crystal; symmetry; system; expt.; functional; result
C10H8Br2Fe; #4; under 1 GPa pressure; C10H8Br2Fe (P21): a = 6.229, b = 10.024, c = 7.835 Å (single crystal, 100 K, single-crystal X-ray diffraction, on the paper's own axes); r2SCAN+D3(BJ); "lattice parameter a 6.037 Å; lattice parameter b 9.808 Å; lattice constant c 7.633 Å; calculated density 2.556 g cm⁻³; avg. NN distance rNN 1.231 Å; shortest Br–neighbor distance in the first coordination shell 1.878 Å"
KB2SbO6; #148; -; -; DFT-HSE06; "lattice parameter a 4.892 Å; lattice constant c 18.39 Å; calculated density 3.638 g cm⁻³; avg. NN distance rNN 1.572 Å"